First-principles data

compound, symmetry, system, functional, remark, maximum zone-center phonon frequency (no LO-TO splitting) [cm-1], expt.
AlTaO4, "Cmmm, orthorhombic", under 6 GPa, PBEsol, without LO-TO splitting, 872, -
InAlPAs, "R3m, rhombohedral", at the lattice parameters of InGaPAs, PBEsol, without LO-TO splitting, 378, -
ordered InAs0.5Sb0.5, "P3m1, trigonal", -, r2SCAN, without LO-TO splitting, 204, -
NiO, "P4_2/mmc, tetragonal", -, SevenNet-l3i5 (machine-learned potential), without LO-TO splitting, 460, "NiO (R-3m): highest zone-centre phonon = 398.6 cm⁻¹ (295 K, infrared reflectivity)"
AgAuTe, "Cmcm, orthorhombic", -1.5% [001] uniaxial strain, PET-OMat-S+D3(BJ) (machine-learned potential), doubtful: it relaxed to a cell whose proportions differ from the given one's by over 8%; without LO-TO splitting, 183, -
YLuAl2O6, "I-42m, tetragonal", -, MACE-MPA-0 (machine-learned potential), without LO-TO splitting, 788, -
As3InO4Se2, "Amm2, orthorhombic", -, MACE-MPA-0 (machine-learned potential), without LO-TO splitting, 562, -
rock-salt HfC, "Fm-3m, cubic", -1% [001] uniaxial strain, PBEsol, without LO-TO splitting, 481, -
GaAlNP, "P3m1, trigonal", (0001) plane strained biaxially by +1.6%, SevenNet-l3i5 (machine-learned potential), without LO-TO splitting, 619, -
wurtzite GaAs, -, -, PET-MAD-S 1.6 (machine-learned potential), without LO-TO splitting, 260, "GaAs (P63mc): highest zone-centre phonon = 267 cm⁻¹ (nanostructure, Raman scattering at room temperature)"
c-BN, -, (001) plane strained biaxially by -2%, PBE, without LO-TO splitting, 1072, "unstrained BN (zinc blende, F-43m): highest zone-centre phonon = 1055 cm⁻¹ (UV Raman)"
CdTe, -, -, PBEsol, without LO-TO splitting, 143, highest zone-centre phonon = 141 cm⁻¹ (Raman scattering)